DFT results

PBE+U predicts that Ti3CoNaO8 (Cm) has a magnetization M of 0.00 Bohr magnetons per atom.
vdW-DF2 gives MoTiSr2O6 (I4/m) a magnetization M of 0.00 Bohr magnetons per atom.
r2SCAN gives VFe2O3F3 (Pmn2_1) a magnetization M of 0.00 Bohr magnetons per atom.
PBEsol gives NaMnAs (P4/nmm) (-1.2% biaxial strain in the (110) plane) a magnetization M of 0.00 Bohr magnetons per atom.
r2SCAN gives V3AgO8 (P2_1/m) a magnetization M of 0.00 Bohr magnetons per atom.
r2SCAN gives Ca2TiMnO6 (P4/mmm) (remark: not the ground state) a magnetization M of 0.30 Bohr magnetons per atom.
PBE+U gives NiOs2O6 (R-3m) a magnetization M of 0.14 Bohr magnetons per atom.
r²SCAN+rVV10 gives Na2CoSnO4 (C2/m) (-1% biaxial strain in the (001) plane) a magnetization M of 0.38 Bohr magnetons per atom.
PBEsol gives manganese(II) telluride (MnTe) (P6_3/mmc) (shear strain of +1.12% between the [0001] and [11-20] directions) a magnetization M of 0.00 Bohr magnetons per atom.
PBE gives VCdO3 (P4mm) (lattice parameters set to PbVO3 values) a magnetization M of 0.17 Bohr magnetons per atom. Experiment gives VCdO3 (Pnma) a net moment of 0.2 μB/atom (roughly, at 2 K, by SQUID magnetometry, on a polycrystal).
PBE gives Mn2NiAuSb2 (R3m) (-0.5% biaxial strain in the (0001) plane) a magnetization M of 1.49 Bohr magnetons per atom.
PBE predicts that ZrFe2C (Fm-3m) (on the lattice of TiFe2C) has a magnetization M of 0.00 Bohr magnetons per atom.